Tl2MoO6 in No. 142 by HSE06 → theoretical energy gap 1.45 eV
BiCo3C9O9 in No. 186, neutral V_O center, oxygen-rich environment by r2SCAN+rVV10 → formation energy 4.57 eV
NaAlSnP2 in Pnma by r2SCAN+rVV10 → volume per atom 23.3 Å3/atom
Sn2GeO6 in No. 136 by HSE06 → formation energy from the elements -1.66 eV per atom
Zr11N16 in No. 81 by r2SCAN → shear modulus G 108 GPa, elastic modulus (E) 275 GPa
TiSn5O12 in No. 13 by G0W0 with the Bethe-Salpeter equation (from r2SCAN) → theoretical optical bandgap at the G0W0/BSE level 3.85 eV, theoretical exciton binding energy included in the optical gap 0.38 eV
Yb2Ta7C8 in No. 164 by r2SCAN → net spin moment 0.00 Bohr magnetons per atom
Zn2PCl in No. 122 by r2SCAN → bulk modulus B 46 GPa
Be7P3ON9 in No. 25 by HSE06 → theoretical smallest valence-to-conduction band separation at the same k-point 4.24 eV
ordered In0.2Al0.8N in No. 4 by r2SCAN → r2SCAN electronic dielectric constant 4.70; vs measured: In0.2Al0.8N (alloy, P63mc): electronic permittivity 4.57 (film, in the basal plane, 300 K, spectroscopic ellipsometry)
Sc17Zr18Re in C2 by PBEsol → formation energy from the elements 0.02 eV per atom
CuBTe2 in I-42d by HSE06+D3 → theoretical energy gap 1.76 eV
EuAg12Cd11Ga12Te36(001) slab in No. 8 by r2SCAN+rVV10 → specific surface energy 0.42 J/m2
Sc2ZrRe5 in R-3m, (10-11) surface by r2SCAN → specific surface energy 2.69 J/m2
NaTl5Ag4S10 in No. 82 by HSE06 → theoretical band gap in the presence of spin-orbit coupling 0.65 eV
ScCuSb in No. 156 by r2SCAN → formation energy from the elements -0.66 eV per atom
Nb3MoBS4 in No. 140 by r2SCAN → net spin moment 0.00 Bohr magnetons per atom
Ti8Ga5N4 in No. 187 by r2SCAN → formation energy from the elements -1.24 eV per atom
RbAgZrS3 in Cmcm by r2SCAN → r2SCAN electronic dielectric constant 6.60
SrSiAs2 in No. 122 by HSE06 → theoretical energy gap 1.41 eV
Ca2CuRuO6 in No. 14 by r2SCAN → theoretical energy gap 0.00 eV
In2Ti5N3 in No. 166 by r2SCAN → density ρ 6.37 g/cm3, E_compound − E_competing phases 12 meV per atom, energy of cohesion 5.60 eV per atom, DOS at the Fermi level 0.59 per eV per atom
CaCu2O4 in No. 88 by HSE06 → formation energy from the elements -1.24 eV per atom
Ag2GeSeS2 in No. 36 by HSE06 → theoretical smallest valence-to-conduction band separation at the same k-point 1.47 eV, theoretical band gap in the presence of spin-orbit coupling 1.46 eV